Simulation summary

Q: What does DFT-r2SCAN give for intermetallic Fe8CuGa [P4/mmm]?
A: The highest magnetic moment on any atom is 3.00 μB, the saturation magnetization is 2.06 T, the modulus of the electron spin polarization P(E_F) is 61 % and the FM stabilisation energy against the most favourable competing order is 8 meV per magnetic atom.

Q: What does DFT-r2SCAN give for Mn4AlB4 [Immm]?
A: The highest magnetic moment on any atom is 2.40 μB, the saturation magnetization is 0.00 T, the modulus of the electron spin polarization P(E_F) is 0.00 % and the FM stabilisation energy against the most favourable competing order is -12 meV per magnetic atom.

Task: estimate the DFT-r2SCAN result for intermetallic Mn2FePt5 [P4/mmm].
Answer: highest magnetic moment on any atom 4.12 μB, saturation magnetization 0.48 T, modulus of the electron spin polarization P(E_F) 1 % and FM stabilisation energy against the most favourable competing order -79 meV per magnetic atom

Task: estimate the r2SCAN+U result for the bismuth chromium oxide BiCrO3 [Pnma].
Answer: highest magnetic moment on any atom 2.41 μB, saturation magnetization 0.00 T and FM stabilisation energy against the most favourable competing order -29.8 meV per magnetic atom
When BiCrO3 (C2/c) is measured, the saturation moment per atom is 0.01 μB (in a saturating field, approximate weak net moment of antiferromagnet, below 120 K). When BiCrO3 (monoclinic distorted perovskite, C2/c) is measured, the ordered moment is 2.55 μB (powder, for Cr, neutron diffraction).

Q: What does r2SCAN+U give for the lanthanum molybdenum oxide La12Mo11O36 [P-1]?
A: The highest magnetic moment on any atom is 1.67 μB and the saturation magnetization is 0.00 T.

Q: What does r2SCAN+U+rVV10 give for the copper oxide Cu13O7 [P2/c] (remark: the magnetic order is undecided)?
A: The highest magnetic moment on any atom is 0.64 μB, the saturation magnetization is 0.05 T, the modulus of the electron spin polarization P(E_F) is 100 % and the FM stabilisation energy against the most favourable competing order is 0.0 meV per magnetic atom.

Q: What does DFT-r2SCAN give for U4Zr5C9 [I4/mmm] (remark: the magnetic order is undecided)?
A: The highest magnetic moment on any atom is 0.44 μB, the saturation magnetization is 0.09 T, the modulus of the electron spin polarization P(E_F) is 8 % and the FM stabilisation energy against the most favourable competing order is 0.0 meV per magnetic atom.

Q: What does r2SCAN+rVV10 give for CuNiC4N4 [Cmcm]?
A: The highest magnetic moment on any atom is 0.70 μB, the saturation magnetization is 0.00 T and the FM stabilisation energy against the most favourable competing order is -1 meV per magnetic atom.

Task: estimate the DFT (LDA) result for the scandium tantalum carbide Sc6Ta2C7 [Fm-3m] (remark: the magnetic order is undecided).
Answer: highest magnetic moment on any atom 0.03 μB, saturation magnetization 0.04 T and modulus of the electron spin polarization P(E_F) 61 %

Task: estimate the r2SCAN+U result for the iron gallium oxide FeGa3O6 [P21/m].
Answer: highest magnetic moment on any atom 3.99 μB, saturation magnetization 0.00 T and FM stabilisation energy against the most favourable competing order -18 meV per magnetic atom

Task: estimate the DFT-r2SCAN result for Ba2La2Cu2Ti2O11 [P4/mmm].
Answer: highest magnetic moment on any atom 0.50 μB and saturation magnetization 0.00 T

Q: What does DFT-r2SCAN give for Sr8Zr6TaMoO24 [P-1] (remark: the magnetic order is undecided)?
A: The highest magnetic moment on any atom is 1.57 μB and the saturation magnetization is 0.06 T.

Task: estimate the DFT-r2SCAN result for the iron platinum silicide Fe3Pt5Si [P4/mmm].
Answer: highest magnetic moment on any atom 3.39 μB, saturation magnetization 0.96 T, modulus of the electron spin polarization P(E_F) 39 % and FM stabilisation energy against the most favourable competing order 11 meV per magnetic atom

Task: estimate the DFT-r2SCAN result for intermetallic Ti2FeAl3 [R-3m].
Answer: highest magnetic moment on any atom 2.37 μB, saturation magnetization 0.19 T, modulus of the electron spin polarization P(E_F) 24 % and FM stabilisation energy against the most favourable competing order 22 meV per magnetic atom

Task: estimate the DFT-PBEsol result for Ce6BeO12 [R-3].
Answer: highest magnetic moment on any atom 0.31 μB, saturation magnetization 0.09 T, modulus of the electron spin polarization P(E_F) 100 % and FM stabilisation energy against the most favourable competing order 9 meV per magnetic atom

Task: estimate the r2SCAN+rVV10 result for RuW17S36 [Amm2].
Answer: highest magnetic moment on any atom 0.57 μB and saturation magnetization 0.00 T

Task: estimate the DFT-r2SCAN result for the calcium manganese oxide Ca2MnO3 [P-3m1].
Answer: highest magnetic moment on any atom 4.27 μB, saturation magnetization 0.00 T and FM stabilisation energy against the most favourable competing order -13 meV per magnetic atom

Q: What does DFT-r2SCAN give for intermetallic TiTa3Al8 [P4/mmm] (remark: the magnetic order is undecided)?
A: The highest magnetic moment on any atom is 0.41 μB, the saturation magnetization is 0.02 T, the modulus of the electron spin polarization P(E_F) is 6 % and the FM stabilisation energy against the most favourable competing order is 0.0 meV per magnetic atom.

Q: What does r2SCAN+U give for the copper chromium oxide CuCrO2 [R-3m]?
A: The highest magnetic moment on any atom is 2.44 μB, the saturation magnetization is 0.00 T and the FM stabilisation energy against the most favourable competing order is -4 meV per magnetic atom.
Measurements on it find an ordered moment of 2.8 μB (for Cr, give or take 0.2, the largest moment of an elliptical helix, at 5 K, by neutron diffraction, on a single crystal).

Task: estimate the DFT-r2SCAN result for Co4IrPt4 [C2/m].
Answer: highest magnetic moment on any atom 2.18 μB, saturation magnetization 0.98 T, modulus of the electron spin polarization P(E_F) 54 % and FM stabilisation energy against the most favourable competing order 32.3 meV per magnetic atom

Task: estimate the DFT-r2SCAN result for the vanadium sulfide V13S24 [P-31m] (remark: the magnetic order is undecided).
Answer: highest magnetic moment on any atom 1.79 μB, saturation magnetization 0.30 T, modulus of the electron spin polarization P(E_F) 100 % and FM stabilisation energy against the most favourable competing order 4 meV per magnetic atom

Task: estimate the DFT-r2SCAN result for TiAl12 [P63/m] (remark: the magnetic order is undecided).
Answer: highest magnetic moment on any atom 0.33 μB, saturation magnetization 0.00 T, modulus of the electron spin polarization P(E_F) 0.00 % and FM stabilisation energy against the most favourable competing order -2 meV per magnetic atom

Task: estimate the r2SCANh result for the strontium tin tungsten oxide Sr16Sn7WO32 [P2/m] (remark: the magnetic order is undecided).
Answer: highest magnetic moment on any atom 0.86 μB and saturation magnetization 0.03 T

Task: estimate the r2SCAN+U result for infinite-layer CuBaO2.
Answer: highest magnetic moment on any atom 0.52 μB, saturation magnetization 0.00 T and FM stabilisation energy against the most favourable competing order -104.7 meV per magnetic atom

Task: estimate the DFT-r2SCAN result for K2Nb5O8 [P4mm] (remark: the magnetic order is undecided).
Answer: highest magnetic moment on any atom 0.14 μB, saturation magnetization 0.05 T and modulus of the electron spin polarization P(E_F) 19 %

Task: estimate the DFT-r2SCAN result for Zr8C3Se6 [P21/m].
Answer: highest magnetic moment on any atom 0.44 μB, saturation magnetization 0.00 T, modulus of the electron spin polarization P(E_F) 0.00 % and FM stabilisation energy against the most favourable competing order -11 meV per magnetic atom

Q: What does DFT-r2SCAN give for the magnesium uranium nitride Mg2UN3 [C2/m]?
A: The highest magnetic moment on any atom is 0.90 μB, the saturation magnetization is 0.00 T and the FM stabilisation energy against the most favourable competing order is -25 meV per magnetic atom.

Q: What does r2SCAN+U give for Ca2MnSnO6 [P21/c]?
A: The highest magnetic moment on any atom is 2.64 μB, the saturation magnetization is 0.31 T and the FM stabilisation energy against the most favourable competing order is 3 meV per magnetic atom.

Task: estimate the DFT-r2SCAN result for V2SiO4 [Fd-3m].
Answer: highest magnetic moment on any atom 2.05 μB, saturation magnetization 0.00 T and FM stabilisation energy against the most favourable competing order -448 meV per magnetic atom

Task: estimate the DFT-r2SCAN result for the vanadium oxide V3O [C2/m].
Answer: highest magnetic moment on any atom 0.74 μB, saturation magnetization 0.00 T, modulus of the electron spin polarization P(E_F) 0.00 % and FM stabilisation energy against the most favourable competing order -5 meV per magnetic atom

Task: estimate the r2SCAN+rVV10 result for LiGdMg2(BF4)8 [C2/m] (remark: the magnetic order is undecided).
Answer: highest magnetic moment on any atom 6.84 μB, saturation magnetization 0.16 T and FM stabilisation energy against the most favourable competing order 0.0 meV per magnetic atom

Q: What does DFT-r2SCAN give for intermetallic TiAg2Au [P2/m]?
A: The highest magnetic moment on any atom is 0.99 μB, the saturation magnetization is 0.00 T, the modulus of the electron spin polarization P(E_F) is 0.00 % and the FM stabilisation energy against the most favourable competing order is -6.3 meV per magnetic atom.